At the PBEsol level, InAlS3 [R3c] (under uniaxial strain of -4.5% in the [0001] direction) (remark: without LO-TO splitting) shows a highest zone-center phonon frequency of 385 cm⁻¹.

At the r2SCAN level, In5AlN6 [Pmm2] (remark: without LO-TO splitting) shows a highest zone-center phonon frequency of 675 cm⁻¹.

According to PBEsol, YAsO3 [R3m] (remark: without LO-TO splitting) has a highest zone-center phonon frequency of 731 cm⁻¹.

At the r2SCAN level, Mg2Zn2SSe3 [R3m] (at the lattice parameters of Cd2Zn2SSe3) (remark: without LO-TO splitting) shows a highest zone-center phonon frequency of 348 cm⁻¹.

According to PET-MAD-S 1.6 (machine-learned potential), BaCdF4 [Cmc21] (remark: without LO-TO splitting) has a highest zone-center phonon frequency of 435 cm⁻¹.

At the r2SCAN level, CuCNTe [R3m] (remark: without LO-TO splitting) shows a highest zone-center phonon frequency of 2209 cm⁻¹.

At the PET-OMat-S (machine-learned potential) level, BaHfBi2 [R-3m] (remark: without LO-TO splitting) shows a highest zone-center phonon frequency of 121 cm⁻¹.

At the PBEsol level, CuAsSe [Pnma] (remark: without LO-TO splitting) shows a highest zone-center phonon frequency of 264 cm⁻¹.

According to r2SCAN, BaPdO3 [P6_322] (at the lattice parameters of CaPdO3) (remark: without LO-TO splitting) has a highest zone-center phonon frequency of 730 cm⁻¹.

At the PBEsol level, Hf2Cu2Si2AsP [P4mm] (remark: without LO-TO splitting) shows a highest zone-center phonon frequency of 329 cm⁻¹.

At the PET-OMAD-S (machine-learned potential) level, ordered Hf0.25Ti0.75N [Pmmm] (remark: without LO-TO splitting) shows a highest zone-center phonon frequency of 597 cm⁻¹.

According to r2SCAN, BaNiZnF6 [P312] (remark: without LO-TO splitting) has a highest zone-center phonon frequency of 451 cm⁻¹.

According to PBEsol, RuPdP [F-43m] (remark: without LO-TO splitting) has a highest zone-center phonon frequency of 334 cm⁻¹.

At the LDA level, RuGa2 [Fddd] (at 4.5 GPa) (remark: without LO-TO splitting) shows a highest zone-center phonon frequency of 311 cm⁻¹.

At the HSE06 level, Ti3Ir2Pt [P4/mmm] (biaxially strained by +2.4% in the (001) plane, cell otherwise fixed) (remark: without LO-TO splitting) shows a highest zone-center phonon frequency of 306 cm⁻¹.

At the r2SCAN level, La2NiZn [Amm2] (biaxially strained by +3% in the (001) plane) (remark: without LO-TO splitting) shows a highest zone-center phonon frequency of 156 cm⁻¹.

At the PBEsol level, B4P2AsSb [P3m1] (remark: without LO-TO splitting) shows a highest zone-center phonon frequency of 781 cm⁻¹.

At the PET-OMAD-S (machine-learned potential) level, ordered Sc0.5Al0.5N [R-3m] (at 2.5 GPa) (remark: without LO-TO splitting) shows a highest zone-center phonon frequency of 680 cm⁻¹.

At the PBEsol level, Al2In2N2PAs [Pmm2] (biaxially strained by +1% in the (100) plane) (remark: without LO-TO splitting) shows a highest zone-center phonon frequency of 568 cm⁻¹.

At the r2SCAN level, PdAlTe4 [C2/m] (remark: without LO-TO splitting) shows a highest zone-center phonon frequency of 275 cm⁻¹.

According to PET-MAD-S 1.6 (machine-learned potential), HfZrP2S2 [Imm2] (at the lattice parameters of HfZrAs2S2) (remark: without LO-TO splitting) has a highest zone-center phonon frequency of 315 cm⁻¹.

At the PET-OMAD-S (machine-learned potential) level, Ga6AlAsSb6 [Imm2] (under uniaxial strain of +1% in the [100] direction) (remark: without LO-TO splitting) shows a highest zone-center phonon frequency of 316 cm⁻¹.

According to HSE06, GeS2 [I-42d] (biaxially strained by -1.2% in the (110) plane) (remark: without LO-TO splitting) has a highest zone-center phonon frequency of 416 cm⁻¹.

At the PBEsol level, CsNbCl6 [R-3] (at 4 GPa) (remark: without LO-TO splitting) shows a highest zone-center phonon frequency of 379 cm⁻¹.

At the PBE0 level, CsRb2NaF4 [Imm2] (remark: without LO-TO splitting) shows a highest zone-center phonon frequency of 305 cm⁻¹.

According to r2SCAN, In2GaP3 [I-4m2] (at 1 GPa) (remark: without LO-TO splitting) has a highest zone-center phonon frequency of 355 cm⁻¹.

According to PET-OMAD-S (machine-learned potential), LaMo2Si2C [P4/mmm] (remark: without LO-TO splitting) has a highest zone-center phonon frequency of 582 cm⁻¹.

According to PBEsol, LaIr2SiAs [I4mm] (remark: without LO-TO splitting) has a highest zone-center phonon frequency of 380 cm⁻¹.

At the PBEsol level, In3GaSeS3 [Pm] (biaxially strained by -2% in the (001) plane) (remark: doubtful: it relaxed to a cell whose proportions differ from the given one's by over 8%; without LO-TO splitting) shows a highest zone-center phonon frequency of 325 cm⁻¹.

At the PET-OMAD-S (machine-learned potential) level, PdAuZn [I4mm] (biaxially strained by +1.5% in the (001) plane) (remark: without LO-TO splitting) shows a highest zone-center phonon frequency of 196 cm⁻¹.

According to r2SCAN, CaZrF6 [Cmme] (remark: without LO-TO splitting) has a highest zone-center phonon frequency of 594 cm⁻¹. Experiment gives CaZrF6 (Fm-3m) a highest zone-centre phonon of 637 cm⁻¹ (powder, 295 K, micro-Raman).

At the PBEsol level, CeC2 [I4/mmm] (remark: without LO-TO splitting) shows a highest zone-center phonon frequency of 1537 cm⁻¹.